Calculated properties

DFT-PBE gives the (10-12) face of BaNiP (P6₃/mmc) (no spin) a surface energy of 0.62 J m-2.

DFT-r2SCAN gives K₂CN₂ (C2/m) (face: (0 0 1)) a proportion of the equilibrium crystal habit covered by {001} faces of 34 %.

r2SCAN predicts that GaAs with 5% GaP, doped with 10^16 cm⁻³ C, grown at 800 °C with anion share 0.2 and 10^−2 bar of hydrogen, annealed at 500 °C has a log₁₀ of the free-hole density n_h in cm⁻³ of 16.15, an acceptor ionization energy of 0.0211 eV and a μ − μ_sat of 0.365 eV.

the Bethe-Salpeter equation (on r2SCAN's bands) predicts that sulvanite-type Cu₃TaTe₄ (gap: HSE06) has a Bethe-Salpeter binding energy E_b of the first singlet exciton of 0.154 eV, an energy of the first bright exciton relative to the lowest singlet exciton of 24 meV, a first bright exciton's total oscillator strength of 0.15 per nm³ and an oscillator strength of the first bright exciton along its strongest polarization direction of 0.1 per nm³.

DFT-PBE gives TiC/HfO₂ (2.1 nm)/SiO₂ (0.7 nm) gate stack with 3 vacancies in the oxygen plane, 4 vacancies in the contact plane and 2 N in the second plane a work of separation per unit area of 9.17 J m-2.

r2SCAN+U, harmonic gives BiMn₂O₆ (P-31m) a softest zone-centre optic mode frequency (r²SCAN+U, negative when imaginary) of 136 cm-1, a max. phonon frequency at q = 0 (r2SCAN+U, without NAC) of 638 cm-1, a r2SCAN+U frequency of the lowest cell-doubling zone-boundary phonon (imaginary modes listed as negative) of 70 cm-1, a frequency of the most unstable phonon mode from r²SCAN+U (negative, or 0 if all modes are stable) of 0 cm-1, an upper limit of the r²SCAN+U phonon spectrum of 658 cm-1 and an average phonon frequency (r2SCAN+U) of 379 cm-1.

DFT-PBE predicts that Sr₂Ce₄Rh₁₁ (P-3m1) has an atomic volume of 19.7 Å³ per atom.

DFT-r2SCAN predicts that Ca5Pt2As (I4/mcm) has a net spin moment of 0.00 μB per atom.

DD-r2SCANH with spin-orbit coupling predicts that ordered Cs₀.₅Li₀.₅F (C2/c) has a DD-r2SCANH minimum direct gap minus fundamental gap of 0.01 eV.

DFT-r2SCAN gives LaZr₃N₅ (Cm) a formation enthalpy of -1.70 eV per atom.

DD-r2SCANH with spin-orbit coupling predicts that ThSiO4 (I41/amd) has a calculated band gap of 8.42 eV.

DFT-r2SCAN gives Ag3SbS4 (Pmn21) a density ρ of 4.92 g/cm³, an energy above the convex hull of competing phases of 9 meV/atom and a cohesion energy of 3.05 eV per atom.

DFT-r2SCAN predicts that ScCu₃ (I4/mmm) has a density ρ of 7.05 g/cm³, an energy above the convex hull of competing phases of 71 meV/atom, a cohesion energy of 4.08 eV per atom and a density of states at the Fermi energy of 0.38 per eV per atom.

r2SCAN+rVV10 predicts that antifluorite K₂PdCl₆ has an atomic volume of 24.7 Å³ per atom. Measurements on it find a volume of 24.86 Å³/atom (diffraction).

DFT-r2SCAN predicts that AcNi (Cmcm) has a density ρ of 9.05 g/cm³, an energy above the convex hull of competing phases of 38 meV/atom, a cohesion energy of 4.28 eV per atom and a density of states at the Fermi energy of 0.82 per eV per atom.

HSE06+D3 predicts that YSbO₃ (R-3) has a formation enthalpy of -2.46 eV per atom.

r2SCAN+rVV10 predicts that calcite-type GaBO₃ has an atomic volume of 8.5 Å³ per atom. In the lab, GaBO3 (R-3c) shows a volume of 8.53 Å³/atom (100 K, diffraction).

DFT-r2SCAN gives LaIrSi₃ (I4mm) a density ρ of 7.60 g/cm³, an energy above the convex hull of competing phases of -74 meV/atom, a cohesion energy of 5.91 eV per atom and a density of states at the Fermi energy of 0.31 per eV per atom.

HSE06, with the vacuum from r2SCAN+rVV10 gives the (001) face of ZnIn₂TeS₃ (P2/m) a hybrid-functional (HSE06) electron affinity at the most stable facet of 4.43 eV.

DFT-HSE06 gives InSnF₃ (P2₁2₁2₁) a calculated band gap of 2.74 eV.

r2SCAN+rVV10, against HSE06's band edges predicts that a phosphorus substitutional on sulfur (PS) in ZnBeS₂ (P3m1) has a donor depth below E_c of 4.20 eV, an acceptor ionization energy of the dopant of 0.77 eV and an ionisation energy of the defect's deepest level with respect to the closer band edge of 0.77 eV.

r2SCAN+rVV10 gives the (101) face of CaAcTeI₃ (P2₁/m) a surface energy of 0.24 J m-2.

r2SCAN+rVV10 gives Ba₈Ge₈H₃ (Pm) a net spin moment of 0.00 μB per atom.

HSE06+D3 gives ordered K₀.₅Li₀.₅NbO₃ (P4mm) a net spin moment of 0.00 μB per atom.